[MACE-MPA-0 (machine-learned potential)] AuCuIn2 (space group P-3m1): atomic volume = 21.4 Å3/atom
[PBEsol] ordered NaZn0.5Hg0.5As (space group P-4m2, #115): atomic volume = 21.8 Å3/atom
[PBE] Ca6As3BrCl2 (space group P31m): atomic volume = 30.6 Å3/atom
[MACE-MPA-0 (machine-learned potential)] lithium bismuthate (space group R-3c, #167): atomic volume = 12.5 Å3/atom
[SevenNet-0 (machine-learned potential)] ordered Cs0.5K0.5HF2 (space group I422, #97): atomic volume = 17.1 Å3/atom
[PBEsol] ordered In0.125Ga0.5Al0.375As (space group Pm, #6): atomic volume = 23.4 Å3/atom
[PBE] InGaAl2N4 (space group I-4): atomic volume = 12.1 Å3/atom
[PBEsol] Zr4CP4 (space group I4/mmm, #139): atomic volume = 23.6 Å3/atom
[SevenNet-0 (machine-learned potential)] zircon-type calcium chromate: atomic volume = 14.3 Å3/atom [lab value: volume = 13.89 Å³/atom (diffraction)]
[SevenNet-l3i5 (machine-learned potential)] Zr-Ta compound ZrTa (space group Cmmm, #65): atomic volume = 20.3 Å3/atom
[LDA] lead tin antimonide PbSnSb2 (space group P-6m2, #187): atomic volume = 34.9 Å3/atom
[GFN1-xTB (tight binding)] ordered In0.75Al0.125Ga0.125N (space group Cm, #8): atomic volume = 16.0 Å3/atom
[SevenNet-l3i5+D3(BJ) (machine-learned potential)] lithium bismuthide (space group Immm, #71): atomic volume = 18.0 Å3/atom
[LDA] indium gallium aluminum arsenide InGaAlAs3 (space group P3m1, #156): atomic volume = 23.9 Å3/atom
[PET-MAD-S 1.6+D3(BJ) (machine-learned potential)] B3 aluminium phosphide: atomic volume = 20.2 Å3/atom
[Stillinger-Weber (force field)] ordered Cd0.75Zn0.25Te0.5Se0.5 (space group Cmm2, #35): atomic volume = 29.3 Å3/atom